| Compound | Space group | Case | Method | Computed band-gap energy [eV] | measured |
|---|---|---|---|---|---|
| NaNCO | R3m, no. 160 | (0001) plane strained biaxially by +1% | HSE06@PBE | 5.9 | - |
| nickeline (NiAs) | P63/mmc | +0.75% uniaxial strain along [0001] | PBEsol | 0.0 | unstrained NiAs (niccolite, P63/mmc): band gap 0 eV (metallic, no gap) |
| K2PdC2 | P-3m1, no. 164 | ε_[0001] = +1%, uniaxial | GLLB-SC | 3.3 | K2PdC2 (P-3m1): optical gap 2.55 eV (at the absorption edge's inflection point, at an unstated temperature, by diffuse reflectance, on a powder) |
| B3 magnesium selenide | - | - | HSE06@PBE | 3.6 | band gap 4.05 eV (zinc blende, 300 K) |